Computed values

Compound; Symmetry; System; Method; Volume [A^3/atom]; experimental value
SiZrTa2O8; P-4m2; -; PET-OMat-S (machine-learned potential); 11; -
Ca2SnTeO6; C2/m; -; DFT-PBE; 14; -
Ni2InSb; Pmn21; -1.5% axial strain in the [001] direction; CHGNet 0.3.0 (machine-learned potential); 17; -
Y2Ni2SiTe; R3m; -2% (0001) biaxial strain; DFT (LDA); 19; -
AlB5P6; Cm; -; PET-OMAD-S (machine-learned potential); 13; -
Cs2TlBiF6; Fm-3m; -; PET-OMAD-S (machine-learned potential); 23; volume 23.01 Å³/atom (diffraction)
Ag5AuSn2; Pmm2; -; PET-OMAD-S (machine-learned potential); 18; -
Fe3AsO7; R3m; ferromagnetic order; DFT-PBE; 13; -
CaPbSn2O6; Pmm2; -; PBE+D3(BJ); 14; -
BaSrTi2O6; Cm; +1.6% (010) biaxial strain; MACE-MPA-0 (machine-learned potential); 13; -
Fe9PtPd2; P4/mmm; -; MACE-MPA-0 (machine-learned potential); 13; -
CdZnO2; Cm; -; MACE-MPA-0 (machine-learned potential); 15; -